{"formula": "SnSi2Ge3", "sg": "No. 8", "case": "ordered, space group Imm2", "xc": "PET-OMAD-S (machine-learned potential)", "volume [Å³/atom]": 23}
{"formula": "In2GaAlS6", "sg": "No. 187", "xc": "PW91", "volume [Å³/atom]": 21}
{"formula": "spinel CdCr2S4", "sg": "No. 227", "case": "ferromagnetic configuration", "xc": "DFT-r2SCAN", "volume [Å³/atom]": 19, "experiment": "CdCr2S4 (Fd-3m): volume 19.05 Å³/atom (diffraction)"}
{"formula": "HfTaC2", "sg": "No. 166", "xc": "SevenNet-l3i5 (machine-learned potential)", "volume [Å³/atom]": 12}
{"formula": "PbGe15", "sg": "No. 156", "xc": "GFN1-xTB (tight binding)", "volume [Å³/atom]": 25}
{"formula": "hexagonal Ag2O", "sg": "P-3m1", "xc": "DFT-PBEsol", "volume [Å³/atom]": 14, "experiment": "Ag2O (Pn-3m): volume 17.50 Å³/atom (diffraction)"}
{"formula": "CsNbWO6", "sg": "No. 74", "case": "(100) biaxial strain, ε = +1.5%", "xc": "DFT-PBEsol", "volume [Å³/atom]": 16}
{"formula": "WCrN2", "sg": "No. 164", "xc": "SevenNet-0 (machine-learned potential)", "volume [Å³/atom]": 9}
{"formula": "h-BN", "case": "ε_[1-100] = +1.2%, uniaxial", "xc": "GFN1-xTB (tight binding)", "volume [Å³/atom]": 9, "experiment": "unstrained BN (P63/mmc): volume 9.04 Å³/atom (diffraction)"}
{"formula": "Bi2Te3", "sg": "No. 166", "case": "(0001) biaxial strain, ε = -2.25%", "xc": "GFN1-xTB (tight binding)", "volume [Å³/atom]": 30, "experiment": "unstrained Bi2Te3 (R-3m): volume 33.95 Å³/atom (diffraction)"}
{"formula": "α-quartz GeO2", "sg": "P3121", "case": "+1.5% uniaxial strain along [11-20]", "xc": "MACE-MPA-0 (machine-learned potential)", "volume [Å³/atom]": 14, "experiment": "unstrained GeO2 (P3221): volume 13.53 Å³/atom (diffraction)"}
{"formula": "Zn2Al2S5", "sg": "No. 164", "xc": "PET-OMat-S+D3(BJ) (machine-learned potential)", "volume [Å³/atom]": 17}
{"formula": "Sn4Ge3C", "sg": "No. 215", "case": "ε_[111] = +2.4%, uniaxial", "xc": "DFT-PBEsol", "volume [Å³/atom]": 25}
{"formula": "ordered HgSe0.25Te0.75", "sg": "No. 160", "case": "(0001) biaxial strain, ε = -1.5%", "xc": "Stillinger-Weber (force field)", "volume [Å³/atom]": 32}
{"formula": "ordered W0.5Mo0.5N", "sg": "No. 187", "case": "(0001) biaxial strain, ε = +1.2%", "xc": "PET-OMat-S (machine-learned potential)", "volume [Å³/atom]": 10}
{"formula": "Ti2CN", "sg": "P-6m2", "xc": "DFT-r2SCAN", "volume [Å³/atom]": 12}
{"formula": "CSi7", "sg": "No. 38", "case": "ε_[010] = +1%, uniaxial", "xc": "DFT-PBEsol", "volume [Å³/atom]": 17}
{"formula": "SiIn", "sg": "No. 119", "xc": "DFT-PBE", "volume [Å³/atom]": 22}
{"formula": "Ti4NbN5", "sg": "No. 12", "case": "(010) biaxial strain, ε = +2%", "xc": "GFN1-xTB (tight binding)", "volume [Å³/atom]": 9}
{"formula": "SnZnTe2", "sg": "P-6m2", "xc": "r²SCAN+rVV10", "volume [Å³/atom]": 37}
{"formula": "MgS", "sg": "P63mc", "case": "at 6 GPa", "xc": "DFT-PBEsol", "volume [Å³/atom]": 21, "experiment": "MgS (Fm-3m) at ambient pressure: volume 17.61 Å³/atom (diffraction)"}
{"formula": "CdFeTe3O8", "sg": "C2", "xc": "PBE+U", "volume [Å³/atom]": 17}
{"formula": "Hg2ZnTe3", "sg": "No. 5", "xc": "DFT-PBE", "volume [Å³/atom]": 32}
{"formula": "Ru2CuNi", "sg": "No. 47", "case": "(001) biaxial strain, ε = +1.5%", "xc": "DFT-PBE", "volume [Å³/atom]": 13}